Calculated properties

anhydrite (CaSO4) [Cmcm], -4.5% biaxial strain in the (010) plane, other dimensions held; PBEsol; average nearest-neighbour interatomic distance 1.599 Å; shortest S–neighbor distance in the first coordination shell 1.474 Å; maximum first-shell bond length around sulfur 1.476 Å
tetragonal LiPbP [P4₂/mmc]; PBE; formation enthalpy -0.2 eV/atom
w-aluminum nitride; TPSS; computed band gap 4.3 eV; vs experiment: band gap = 6.28 eV (wurtzite, 300 K)
hexagonal Dy₂Ni₁₂P₇ [P6̄]; PBE; lattice constant a 9.022 Å; unit-cell parameter c 3.685 Å
monoclinic Zn₂SnSiO₆ [P2₁/c]; PBEsol (remark: doubtful); harmonic mean of the directional hole effective masses 2.122 m_0
monoclinic Y₄AsO₄Cl [P2/m], [010] axis strained uniaxially by +1%; MACE-MPA-0+D3(BJ) (machine-learned potential); elastic strain energy 0.602 meV/atom; uniaxial normal stress (compression negative) 1.123 GPa
rhombohedral Al₂NP [R3m], (0001) plane strained biaxially by -2.4%; vdW-DF-cx; elastic strain energy 11.38 meV/atom; half-trace of the in-plane stress tensor (compression negative) -5.276 GPa
SnSSe, free-standing 2D crystal, uniaxial Δa/a0 = -2.4%, with a the shortest lattice vector; r²SCAN; harmonic mean of the directional hole effective masses 0.358 m_0; elastic strain energy 5.502 meV/atom; 2D uniaxial stress σ (positive in tension) -1.827 N/m
hexagonal LaHg₂ [P6/mmm], (0001) plane strained biaxially by -1%; PET-OMat-S (machine-learned potential); volume per atom 27 A^3/atom; vs experiment: unstrained LaHg2 (P6/mmm): volume = 25.83 Å³/atom (diffraction)
cubic arsenic [Pm3̄m]; PBEsol; bulk elastic modulus 89 GPa; vs experiment: As (R-3m): bulk modulus = 41.2 GPa (single crystal, single-crystal X-ray diffraction in helium at room temperature)
trigonal Sn₃S₅Se [P3m1], (0001) plane strained biaxially by -0.75%; PBE+D3(BJ); elastic strain energy 1.203 meV/atom; half-trace of the in-plane stress tensor (compression negative) -1.091 GPa
monoclinic Ga₂Al₂NP₃ [Pm], +4.5% shear, axes [010] and [001]; PET-OMAD-S (machine-learned potential); elastic strain energy 5.678 meV/atom; shearing stress (τ) 2.228 GPa
WSeTe, free-standing 2D crystal, +2% in-plane biaxial strain; PBE; elastic strain energy 9.899 meV/atom; mean normal membrane stress (tension positive) 2.235 N/m
rhombohedral CrMoN₂ [R3̄m]; MACE-MPA-0 (machine-learned potential) (remark: not the ground state; doubtful: it relaxed to a cell whose proportions differ from the given one's by over 8%); bulk elastic modulus 220 GPa
monoclinic Ag₄PdNiSn₂ [Pm], (001) plane strained biaxially by -2%; PBEsol; electronic DOS in a window of about ±0.2 eV centered on the Fermi energy 0.409 states/eV per atom; elastic strain energy 5.714 meV/atom; half-trace of the in-plane stress tensor (compression negative) -2.405 GPa
GaAlP2 [R3m]; PBEsol+D3(BJ); volume per atom 20 A^3/atom